Simulation summary

According to DFT (LDA), Na3LiS4 in P-3m1 (+2.4% isotropic strain within the (0001) plane) has a mean electron mass of 0.90 m_e.

When unstrained ZnSe (cubic, F-43m) is measured, the electron mass is 0.16 m_e. At the DFT (PBEsol) level, zinc monoselenide (+1.2% isotropic strain within the (001) plane) shows a mean electron mass of 0.09 m_e.

According to DFT (PBE), Al4PAs2Sb in I-42m has a bulk modulus of 65 GPa.

According to PET-OMat-S (machine-learned potential), 2H-aluminum monophosphide has a shear modulus (Hill average) of 46.34 GPa, a Young's modulus (Hill average) of 117.2 GPa, an elastic constant C11 of 150.8 GPa, an elastic constant C12 of 59.40 GPa, an elastic constant C13 of 39.01 GPa and an elastic constant C33 of 171.6 GPa.

At the PET-MAD-S 1.6 (machine-learned potential) level, Tl2InBr3 in Cmmm shows a volume of 31.9 Å³/atom.

When LaAlO3 (phase not stated) is measured, the band gap is 5.8 eV. At the PBE0@PBE level, cubic perovskite lanthanum aluminum oxide shows a computed band gap of 5.81 eV.

According to PBE+D3(BJ), VMoSSeTe2 in P3m1 (at 1 GPa) has a change in volume of -1.913 %.

Experimentally, GeO2 (rutile, P42/mnm) has an optical gap of 5.35 eV (direct-allowed transition). According to DFT (r2SCAN), beta-quartz germanium oxide has a computed smallest direct gap of 3.759 eV.

At the PBE0@PBE level, lithium magnesium borate in C2/c shows a computed band gap of 7.31 eV.

Experiment gives GaAs (F-43m) a volume of 22.59 Å³/atom (diffraction). According to DFT (r2SCAN), gallium monoarsenide has a volume of 22.7 Å³/atom.

At the PET-OMat-S (machine-learned potential) level, Sb2FeNiS2 in Pm shows an energy of formation of -0.09 eV/atom.

At the DFT (r2SCAN) level, Sn4SSeTe2 in Pm shows a lattice constant a of 6.501 Å, a lattice constant b of 4.191 Å, a lattice constant c of 8.956 Å, a density of 5.724 g/cm³, a mean distance to the nearest neighbour of 2.772 Å and a β of the conventional cell of 90.53 °.

At the DFT (LDA) level, Pb2SnZrS2O4 in I4/m shows a computed smallest direct gap of 0.995 eV.

According to HSE06@PBE, anti-Ruddlesden-Popper Ca4Sb2O in I4/mmm (-0.8% biaxial strain in the (001) plane) has a computed smallest direct gap of 1.982 eV.

According to PET-OMat-S (machine-learned potential), Li2ZnTiH8 in P-1 (-1.5% uniaxial strain along [001]) (remark: doubtful: it relaxed to a cell whose proportions differ from the given one's by over 8%) has an energy relative to the unstrained cell of 0.049 meV/atom and a uniaxial stress, positive in tension of -0.222 GPa.

According to SevenNet-l3i5 (machine-learned potential), Ag3Ni2In in P-6m2 ((0001) biaxial strain, ε_∥ = +2%, ε_⊥ = 0) has an energy relative to the unstrained cell of 8.770 meV/atom and a mean in-plane stress, positive in tension of 4.030 GPa.

According to PET-OMat-S (machine-learned potential), Pt3Hg3Sn2 in Pm has a lowest optical phonon at the zone centre (negative if imaginary) of 37.57 cm⁻¹.

According to MACE-MPA-0 (machine-learned potential), V3Sb2 in R-3m (+2% isotropic strain within the (0001) plane) has a volume of 18.2 Å³/atom.

According to DFT (r2SCAN), Mg3FeSi2O8 in Pmc21 (+1% isotropic strain within the (001) plane) has a lattice constant a of 6.077 Å, a lattice constant b of 4.797 Å, a lattice constant c of 10.15 Å, a density of 3.514 g/cm³, a mean distance to the nearest neighbour of 1.759 Å and a shortest distance from Mg to its first shell of neighbours of 2.043 Å.

Experiment gives Mg2GeO4 (Fd-3m) a refractive index of 1.769 (powder, at 589 nm, grain immersion in white light). At the DFT (PBEsol) level, γ-magnesium orthogermanate shows a lowest optical phonon at the zone centre (negative if imaginary) of 204.2 cm⁻¹, a mean electronic relative permittivity of 3.380, a long-wavelength refractive index (mean over directions) of 1.839 and a birefringence (extraordinary less ordinary index) of 0.000.

At the DFT (PBEsol) level, VOF in P21/c shows a net moment of 0.67 μB/atom.

According to EAM (force field), Fe2Co2PtAu3 in P4mm has a lowest optical phonon at the zone centre (negative if imaginary) of 81.19 cm⁻¹.

At the DFT (PBE) level, Si2As3PO14 in P1 shows a mean electron mass of 0.51 m_e.

According to DFT (PBEsol), a two-dimensional structure of indium(II) telluride (constrained to the InSe lattice) has a mean distance to the nearest neighbour of 2.763 Å, a height between the outermost atoms of 5.842 Å and a mean distance from the Te site to its 3 nearest neighbours of 2.777 Å.

At the DFT (PBE) level, RuCo2NiSi8 in R3m (+2.25% isotropic strain within the (0001) plane) shows a lattice constant a of 3.894 Å, a lattice constant c of 37.94 Å, a density of 5.023 g/cm³, a mean distance to the nearest neighbour of 2.333 Å, a shortest distance from Ru to its first shell of neighbours of 2.419 Å and a longest distance from Ru to its first shell of neighbours of 2.525 Å.

According to PET-MAD-S 1.6+D3(BJ) (machine-learned potential), Hf3S4Se2 in P3m1 (remark: without LO-TO splitting) has a top optical phonon of 321 cm-1.

Measurements on unstrained CoFe (Pm-3m) find a volume of 11.66 Å³/atom (diffraction). According to MEAM (force field), B2 CoFe in Pm-3m (+2% isotropic strain within the (001) plane) has a volume of 11.8 Å³/atom.

At the LAK level, ZrO2 in C2/m shows a mean electron mass of 2.33 m_e.

At the EAM (force field) level, NiCuAl2 in R3m (remark: doubtful: it relaxed to a cell whose proportions differ from the given one's by over 8%) shows a shear modulus (Hill average) of 29.86 GPa, a Young's modulus (Hill average) of 79.77 GPa, an elastic constant C11 of 120.4 GPa, an elastic constant C12 of 57.92 GPa, an elastic constant C13 of 56.14 GPa and an elastic constant C33 of 150.0 GPa.

At the DFT (PBEsol) level, Pb4MnS2Te3 in C2/m (+1% isotropic strain within the (001) plane) shows a largest spin moment on one atom of 4.205 μB, an energy relative to the unstrained cell of 1.352 meV/atom and a mean in-plane stress, positive in tension of 0.832 GPa.

At the PW91 level, Mn3FePt12 in P4/mmm (remark: doubtful: it includes the strain energy of another functional's geometry) shows an energy of formation of -0.31 eV/atom.

At the PBE+U level, SrMn4O6 in P-4m2 shows a volume of 12.2 Å³/atom.